First-principles data

Y-211 (Y211) by PBE+D3 → formation energy per atom -2.78 eV/atom [lab value: formation enthalpy -2656 kJ/mol (orthorhombic Pnma, 298 K, dissolution calorimetry)]
Rb2AgVS4 [Fddd] by vdW-DF3-opt2 → formation energy per atom -1.02 eV/atom
dithallium telluride [C2/c] by rVV10 → formation energy per atom -0.28 eV/atom [lab value: formation enthalpy -92 kJ/mol (298 K)]
post-perovskite CaO3Pt by SCAN → formation energy per atom -1.88 eV/atom
FeB-type NiY by r2SCAN+rVV10 → formation energy per atom -0.36 eV/atom
kotoite (magnesium orthoborate) by PBE0 → formation energy per atom -2.76 eV/atom
Au2Zr [I4/mmm] by vdW-DF3-opt2 → formation energy per atom -0.64 eV/atom
tetraiodosilane [Pa-3] by RPBE (remark: it relaxed far from the starting structure) → formation energy per atom -0.45 eV/atom [lab value: formation enthalpy -45.3 kcal/mol (298 K)]
CaFe4Sb12 [Im-3] by revPBE → formation energy per atom -0.12 eV/atom
lanthanum copper oxyselenide [P4/nmm] by BEEF-vdW → formation energy per atom -2.03 eV/atom
L12 LaPd3 [Pm-3m] by r2SCAN → formation energy per atom -0.82 eV/atom
stannite Cu2ZnGeSe4 [I-42m] by rev-vdW-DF2 → formation energy per atom -0.34 eV/atom
B2 NiGa [Pm-3m] by rVV10 → formation energy per atom -0.28 eV/atom [lab value: formation enthalpy -91 kJ/mol (B2)]
chalcopyrite cadmium germanium arsenide by AM05 → formation energy per atom -0.07 eV/atom [lab value: formation enthalpy -64.8 kJ/mol]
beta-dimolybdenum nitride by vdW-DF-cx → formation energy per atom -0.42 eV/atom [lab value: formation enthalpy -81.9 kJ/mol, or -0.283 eV per atom (at 298 K, by combustion calorimetry)]
CuH [P63mc] by r2SCANh → formation energy per atom 0.08 eV/atom [lab value: formation enthalpy 5.1 kcal/mol (298 K)]